Simulation summary

| Crystal | Space group | Case | experiment | Method | Remark | Result |
|---|---|---|---|---|---|---|
| W2Se3S | Cm | +2.4% biaxial strain in the (001) plane | - | r2SCAN+D3(BJ) | - | volume 20.7 Å³ per atom |
| scheelite-type ThGeO4 | - | ε_biax = +1.5% in the (001) plane | - | HSE03 | - | calculated band gap 5.64 eV |
| HfO2 | - | ultrathin sheet | - | GGA-PBE | - | electron affinity 2.94 eV |
| AlB3N4 | Imm2 | at 0.5 GPa | - | PBE+D3(BJ) | - | lattice constant a 2.639 Å; lattice constant b 12.50 Å; lattice constant c 4.705 Å; density 2.471 g/cm³; mean distance to the nearest neighbour 1.499 Å; shortest distance from Al to its first shell of neighbours 1.660 Å |
| NbMnCoAl | F-43m | - | - | GGA-PBEsol | without LO-TO splitting | top optical phonon 337 cm⁻¹ |
| ZrMoN2 | P-3m1 | at 7.5 GPa | - | GGA-PBEsol | - | change in volume -2.343 % |
| ordered Ga0.5Al0.5As0.5Sb0.5 | P3m1 | - | - | LDA | - | lattice constant a 4.116 Å; lattice constant c 6.789 Å; density 4.891 g/cm³; mean distance to the nearest neighbour 2.483 Å; shortest distance from Ga to its first shell of neighbours 2.440 Å; longest distance from Ga to its first shell of neighbours 2.566 Å |
| NaGdSSe | R3m | ε_biax = -3% in the (0001) plane | - | GGA-PBEsol | - | lattice constant a 3.933 Å; lattice constant c 20.68 Å; density 5.239 g/cm³; mean distance to the nearest neighbour 2.797 Å; shortest distance from Na to its first shell of neighbours 2.897 Å; longest distance from Na to its first shell of neighbours 2.950 Å |
| MgZn3S4 | Pm | -2.4% uniaxial strain along [010] | Zn0.75Mg0.25S (alloy, P63mc): band gap 3.95 eV (film, 300 K, optical transmission) | HSE06@PBE | - | calculated smallest direct gap 3.521 eV |
| ordered Ge0.5Si0.5O2 | Cmmm | constrained to the SnSiO4 lattice | - | GGA-PBE | - | lowest optical phonon at the zone centre (negative if imaginary) 126.5 cm⁻¹ |
| ordered Hf0.25Zr0.75O2 | Pm | ε_biax = +2.4% in the (001) plane | - | MACE-MPA-0+D3(BJ) (machine-learned potential) | - | energy relative to the unstrained cell 10.78 meV/atom; mean in-plane stress, positive in tension 5.769 GPa |
| TiSiC2 | P63mc | on the lattice of HfSiC2 | - | PW91 | - | mean electron mass 0.49 electron masses |